First-principles data

compound	symmetry	theory	mean atomic volume [Å³/atom]	lab value
beta-LiZnPO4·H2O	-	r2SCAN meta-GGA	10.3	volume 10.40 Å³/atom (293 K, diffraction)
SrMnPuO6	No. 163	r²SCAN+U	14.3	-
Ta5CrRu4	P4/mmm	r2SCAN meta-GGA	15.5	-
Ba2Sr4As3F2	No. 139	r²SCAN+rVV10	28.2	-
BaMnMo2O8	R-3	r²SCAN+U	14.8	-
Mg2Rh5ZnSi2	No. 127	r2SCAN meta-GGA	14.5	-
Ba2SrPt9	No. 166	r2SCAN meta-GGA	20.0	-
Ti2PdAs2	P63/mmc	r2SCAN meta-GGA	16.9	-
CsMn2PuCl8	No. 148	r²SCAN+U	30.3	-
C5H4BrNO	No. 33	r²SCAN+rVV10	11.6	-
BaYPdS3	No. 63	r2SCAN meta-GGA	23.5	-
Zr3Mn2Al6	Pmmn	r2SCAN meta-GGA	17.3	-
Rb2CeAg2Te4	C2/m	r²SCAN+rVV10	33.2	-
Hf4SnC2Sb	No. 187	r2SCAN meta-GGA	17.3	-
Rh3Pt	No. 221	r2SCAN meta-GGA	14.1	-
FrYSe4	No. 125	r²SCAN+rVV10	29.8	-
Ag3Ni2RhO6	No. 12	r²SCAN+U	11.3	-
LaAg2SbSe4	Imma	r²SCAN+rVV10	24.9	-
Tl2HfSi2O7	No. 11	r2SCAN meta-GGA	14.6	-
Sr2Rh3IrGa4	P-4m2	r2SCAN meta-GGA	19.0	-
Fr3Ni2F7	I4/mmm	r²SCAN+U	17.9	-
TlAg3Cl2F6	No. 12	r2SCAN meta-GGA	17.4	-
FrHg5Cl11	No. 12	r²SCAN+rVV10	28.1	-
Ca5Au2In	No. 140	r2SCAN meta-GGA	29.4	-